Computed values

crystal & symmetry & case & lab value & method & remark & result \\
\hline
wurtzite InP & P63mc & +3% uniaxial strain along [0001] & unstrained InP (zinc blende (B3), F-43m): highest zone-centre phonon 306.9 cm⁻¹ (confocal micro-Raman) & PET-OMat-S (machine-learned potential) & without LO-TO splitting & top optical phonon 299 cm-1 \\
rhombohedral K₂Ni₃SnF₁₂ & R3̄m & - & - & PBE+U & - & volume 16.3 Å³/atom \\
trigonal SnCd₂Se₂Te & P3m1 & at 6 GPa & - & PW91 & - & density of states within about 0.2 eV of the Fermi level 0.151 states/eV per atom \\
HfTi2N3 & C2/m & +3% biaxial strain in the (001) plane & - & PBE & - & volume 10.8 Å³/atom \\
1T-HfSe2 & P-3m1 & - & smallest direct gap 2.02 eV (1T, reflectivity) & GW (G₀W₀@PBEsol) & - & calculated smallest direct gap 2.066 eV \\
tetragonal RbBa₄Sb₃O & I4/mcm & on the lattice of KBa4Sb3O & - & PBE & - & mean distance to the nearest neighbour 2.876 Å; mean distance from the Rb site to its 4 nearest neighbours 3.588 Å \\
BaAl2HfO6 & Imm2 & - & - & MACE-MPA-0 (machine-learned potential) & - & volume 11.3 Å³/atom \\
hexagonal CrN & P6₃/mmc & on the lattice of WN & unstrained CrN (phase not stated): ordered moment 2.4 μB (for Cr, 77 K) & AM05 & - & density of states within about 0.2 eV of the Fermi level 1.001 states/eV per atom; mean Fermi velocity 2.857 10⁵ m/s; spin polarisation near the Fermi level 12.96 %; largest spin moment on one atom 0.369 μB \\
Hf₂TiSe₆ & - & 2D sheet, +2% uniaxial strain in its plane, at right angles to a shortest lattice vector, other dimensions held & - & PBEsol & - & energy relative to the unstrained cell 2.611 meV/atom; uniaxial stress, positive in tension 1.218 N/m \\
monoclinic Y₂Bi₂Se₃Te₃ & Cm & -4.5% biaxial strain in the (100) plane & - & MACE-MPA-0+D3(BJ) (machine-learned potential) & - & volume 28.9 Å³/atom \\
orthorhombic AgBiPCl & Pmn2₁ & +1.5% uniaxial strain along [100] & - & PBE+D3(BJ) & - & energy relative to the unstrained cell 0.897 meV/atom; uniaxial stress, positive in tension 0.825 GPa \\
face-centered cubic Ir & - & at 15 GPa & Ir (fcc, Fm-3m) at ambient pressure: a = 3.84 Å (298 K), density 22.55 g/cm³ (298 K) & r2SCAN & - & lattice constant a 3.807 Å; density 23.14 g/cm³; mean distance to the nearest neighbour 2.692 Å; shortest distance from Ir to its first shell of neighbours 2.692 Å; longest distance from Ir to its first shell of neighbours 2.692 Å; change in volume -3.559 % \\